r²SCAN+U gives FeO (space group Fddd) a largest atomic moment of 3.32 μB, a magnetisation of 0.00 T and a lead of parallel spins over the best other order of -80 meV per magnetic atom. In the lab, FeO (Fm-3m) shows an ordered moment of 4.03 μB (for Fe, for the composition Fe₀.₉₉O, at 8 K, by neutron diffraction, on a powder).
r²SCAN+U gives Mn₃CdO₆ (space group R3̄) a largest atomic moment of 4.09 μB, a magnetisation of 1.18 T and a lead of parallel spins over the best other order of 2 meV per magnetic atom.
DFT-r2SCAN predicts that MnSr₂Ge₂O₆N (space group P4̄2₁m) has a largest atomic moment of 3.11 μB, a magnetisation of 0.00 T and a lead of parallel spins over the best other order of -9 meV per magnetic atom.
r²SCAN+U gives CuCrF6 (space group R-3) a largest atomic moment of 2.44 μB and a magnetisation of 0.65 T.